formula, space group, case, measured, method, remark, mean electron mass [m_e]
cubic strontium titanium trioxide, No. 221, pressurized to 10 GPa, "SrTiO3 (Pm-3m): electron mass 1.5 mₑ (a cyclotron mass, at a low temperature, by quantum oscillations, on electron-doped single crystals)", DFT (PBEsol), -, 0.51
SnC, P63mc, -, -, DFT-LDA, -, 0.10
Ge3PbSe4, No. 6, "(001) biaxial strain, ε = +3%", -, GLLB-SC, doubtful, 0.33
HfMg2O6Zr, No. 225, -, -, DFT (PBE), -, 0.25
LiBGeO4, I-4, -1.2% biaxial strain in the (001) plane, -, r2SCAN+D3(BJ), -, 0.58
SrAl2TiO6, I-42m, -, -, PBE+U, -, 1.49
Ge8S3Se4Te, No. 6, shear strain of +1.5% between the [001] and [010] directions, -, rev-vdW-DF2, -, 0.24
sodium lanthanum titanate, No. 123, -, -, WC, -, 0.59
O9Sr3TiZr2, No. 65, -, -, r2SCAN+SOC, -, 0.73
BaO6SnTi2, No. 25, -, -, DFT (PBE), doubtful, 0.83
MgO2Zn, No. 156, uniaxial [0001] strain of +1%, -, DFT (PBEsol), doubtful: the differences between the cells may be largely numerical noise or rounding, 0.25
wurtzite gallium monoarsenide, No. 186, -, GaAs (F-43m): electron mass 0.067 m_e (bulk), DFT (PBEsol), -, 0.03
GeN2OSi, No. 8, -, -, DFT-LDA, -, 0.41
AlB2N4Sc, No. 156, -, -, DFT (PBEsol), -, 1.66
NbO5Ta, No. 6, "(001) biaxial strain, ε = +2%", -, DFT (PBEsol), doubtful, 0.43
IInLiP, No. 160, -, -, DFT (PBE), -, 0.42
NbO10Sb2Ta, No. 6, -, -, DFT (PBEsol), -, 0.44
LuO8ScTa2, No. 3, -, -, r2SCAN meta-GGA, -, 1.74
C5GeSi4, No. 156, -, -, PBE+D2, -, 0.37
PbSi5Ge6, Cm, -, -, r2SCAN meta-GGA, doubtful: the gap is so narrow that the bands may be inverted, 0.22
Sc4Ga3BN8, Pm, -, -, DFT (PBE), -, 0.33
C2SiZr, No. 160, "uniaxially strained by +1.6% along [0001], zero transverse strain", -, DFT (PBE), -, 0.49
HfZrS4, -, sheet, -, r2SCAN meta-GGA, doubtful, 0.46
CCaFKO3, No. 187, "(0001) biaxial strain, ε = -2%", -, revTPSS, -, 0.60